Calculated properties

1. EuBiSb in Cmcm, No. 63: r2SCAN+rVV10 ΔE_f -0.8 eV per atom
2. CsTmO2 in P6_3/mmc, No. 194: DFT (r2SCAN) ΔE_f -2.9 eV per atom
3. TlSe in I4/mcm, No. 140: HSE06+D3 ΔE_f -0.3 eV per atom [experiment: formation enthalpy -61.1 kJ/mol, or -0.317 eV/atom (tetragonal, 298 K)]
4. LiZrRuH6 in F-43m, No. 216: DFT (r2SCAN) ΔE_f -0.4 eV per atom
5. VOBr2 in Imm2, No. 44: r2SCAN+rVV10 ΔE_f -1.6 eV per atom
6. TlTeS2 in C2: DFT-PBE ΔE_f -0.1 eV per atom
7. HoS2 in P2_1/c, No. 14: DFT-PBE ΔE_f -1.7 eV per atom
8. BaMnSb2 in I4/mmm: DFT-PBE ΔE_f -0.5 eV per atom
9. Ir5Sb3Te5Se2 in Cm: r2SCAN+rVV10 ΔE_f -0.4 eV per atom
10. Na3TlF6 in C2/m, No. 12: DFT (r2SCAN) ΔE_f -2.6 eV per atom
11. RbCuMn3S4 in P2/m, No. 10: DFT (r2SCAN) ΔE_f -1.0 eV per atom
12. Ca2ScAl3 in P6_3/mmc, No. 194: DFT (r2SCAN) ΔE_f -0.3 eV per atom
13. LuPtAl2 in Cmcm: DFT (r2SCAN) ΔE_f -1.1 eV per atom
14. WFe4NiAl4 in P4/nmm: DFT (r2SCAN) ΔE_f -0.3 eV per atom
15. LiBa2As in P63/mmc: DFT-PBE ΔE_f -0.7 eV per atom
16. Ba2SbI in R-3m, No. 166: r2SCAN+rVV10 ΔE_f -1.7 eV per atom
17. TiCrBeB in Pmmn, No. 59: DFT (r2SCAN) ΔE_f -0.3 eV per atom
18. Rb2LiLuF6 in Fm-3m, No. 225: DFT (r2SCAN) ΔE_f -3.6 eV per atom
19. MgZn2BeTe4 in Pc, No. 7: r2SCAN+rVV10 ΔE_f -0.6 eV per atom
20. Lu10Mn12CuC18 in I-43m, No. 217: DFT (r2SCAN) ΔE_f -0.3 eV per atom
21. K2ReH9 in R32, No. 155: DFT (r2SCAN) ΔE_f -0.3 eV per atom
22. KBrF4 in P4/mmm: PBE0 ΔE_f -1.6 eV per atom [experiment: KBrF4 (I4/mcm): formation enthalpy -967.4 kJ/mol, or -1.671 eV/atom (quoted from Shagalov's 2010 dissertation)]
23. Ni12Fe11TiO32 in R-3m, No. 166: r2SCAN+U ΔE_f -1.6 eV per atom
24. LiZn2BO4 in I-4, No. 82: DFT (r2SCAN) ΔE_f -2.1 eV per atom